marcasite iron ditelluride was studied in B3LYP, where its volume equals 22.9 Å³/atom. As measured, it has a volume of 21.44 Å³/atom (diffraction). Within vdW-DF2, η-Ni2Ti4O is found to have a volume of 13.7 Å³/atom. In the lab, Ni2Ti4O (Fd-3m) shows a volume of 12.98 Å³/atom (diffraction). CsH2PO4 (cesium dihydrogen phosphate) (space group P21/m, No. 11) was studied in rev-vdW-DF2, where its volume equals 14.4 Å³/atom. Experimentally, it has a volume of 14.67 Å³/atom (diffraction). defect chalcopyrite ZnGa2Se4 (space group I-4) was studied in revPBE, where its volume equals 26.0 Å³/atom. Within vdW-DF-cx, δ-SnAu (space group P63/mmc, No. 194) is found to have a volume of 22.8 Å³/atom. Experiment gives it a volume of 22.35 Å³/atom (diffraction). Within LAK, defect chalcopyrite In2HgTe4 (space group I-4, No. 82) is found to have a volume of 38.7 Å³/atom. In experiments on it, the volume is 33.81 Å³/atom (diffraction). CsCdInTe3 (space group C2/c) was studied in LAK, where its volume equals 43.3 Å³/atom. Experiment gives it a volume of 39.58 Å³/atom (293 K, diffraction). Within MS2, orthorhombic Ag8SiS6 (remark: it relaxed far from the starting structure) is found to have a volume of 19.4 Å³/atom. Experimentally, it has a volume of 19.59 Å³/atom (diffraction). Within rev-vdW-DF2, bixbyite indium oxide (space group Ia-3, No. 206) is found to have a volume of 13.3 Å³/atom. Experiment gives it a volume of 12.94 Å³/atom (diffraction). Ga2Sn2S5 (space group Pna21) was studied in r2SCANh, where its volume equals 24.2 Å³/atom. Experiment gives it a volume of 23.33 Å³/atom (diffraction). Within r2SCAN+D3, post-perovskite PtCaO3 is found to have a volume of 11.3 Å³/atom. Experimentally, it has a volume of 11.40 Å³/atom (diffraction). BaCuTeF (space group P4/nmm) was studied in r2SCAN+D3, where its volume equals 22.6 Å³/atom. Within hybrid DFT (HSE06), alpha-manganese(III) oxide (space group Pbca, No. 61) is found to have a volume of 10.4 Å³/atom. Measurements on it find a volume of 10.43 Å³/atom (diffraction). γ-titanium aluminide (space group P4/mmm, No. 123) was studied in BLYP, where its volume equals 16.7 Å³/atom. Within r2SCAN+D4, pseudowollastonite-type strontium metasilicate is found to have a volume of 14.8 Å³/atom. In experiments on it, the volume is 14.87 Å³/atom (293 K, diffraction). Within rVV10, Nb2Rb3AsSe11 (space group Cc, No. 9) is found to have a volume of 29.8 Å³/atom. In the lab, Nb2Rb3AsSe11 (Cc) shows a volume of 29.12 Å³/atom (diffraction). Cr2(SO4)3 (chromium(III) sulfate) (space group R-3, No. 148) was studied in revPBE+D3 (remark: D3 may have made this false), where its volume equals 12.8 Å³/atom. Measurements on it find a volume of 12.30 Å³/atom (diffraction). TiOBr (titanium oxybromide) (space group Pmmn, No. 59) was studied in PBE0, where its volume equals 20.9 Å³/atom. Experimentally, TiOBr (Pmmn) has a volume of 18.77 Å³/atom (diffraction). Within revPBE, D022 NbAl3 (space group I4/mmm) is found to have a volume of 16.2 Å³/atom. Nb (niobium) was studied in SCAN, where its volume equals 17.9 Å³/atom. In the lab, it shows a volume of 18.56 Å³/atom (diffraction). Within revPBE+D3, RbCoF3 (space group Pm-3m) is found to have a volume of 14.7 Å³/atom. Within B3LYP, α-PdTi is found to have a volume of 16.1 Å³/atom. In experiments on PdTi (Pm-3m), the volume is 16.08 Å³/atom (diffraction). NiCO3 (nickel carbonate) (space group R-3c, No. 167) was studied in r2SCAN+U, at 300 K with vibrations, where its volume equals 9.1 Å³/atom. In experiments on it, the volume is 8.98 Å³/atom (diffraction). TaMn2 (space group P63/mmc) was studied in HSE06+D3, where its volume equals 15.2 Å³/atom. When it is measured, the volume is 13.26 Å³/atom (diffraction). gamma'-molybdenum monocarbide was studied in B3LYP, where its volume equals 10.6 Å³/atom. InPd (space group Pm-3m, No. 221) was studied in AM05, where its volume equals 17.1 Å³/atom. Within r2SCAN0, K2ReH9 (potassium nonahydridorhenate) (space group P-62m, No. 189) is found to have a volume of 11.9 Å³/atom. Measurements on it find a volume of 12.23 Å³/atom (diffraction). sylvanite AuAgTe4 was studied in optB88-vdW, where its volume equals 29.0 Å³/atom. Experiment gives AuAgTe4 (P2/c) a volume of 27.81 Å³/atom (diffraction). InRbS2 (space group C2/c, No. 15) was studied in HSE06+D3, where its volume equals 28.5 Å³/atom. Experimentally, it has a volume of 29.33 Å³/atom (diffraction). Within revTPSS, KTaO3 (space group Pm-3m) is found to have a volume of 12.8 Å³/atom. When it is measured, the volume is 12.69 Å³/atom (298 K, diffraction). Within DFT (LDA), LiInS2 (space group Pna21) is found to have a volume of 21.6 Å³/atom. Experiment gives LiInS2 (Pna21) a volume of 22.43 Å³/atom (diffraction). Mo5Ge3 (space group P63/mcm, No. 193) was studied in MACE-MPA-0 (a learned potential that was trained on PBE), at its own relaxed structure and not DFT's, where its volume equals 15.1 Å³/atom.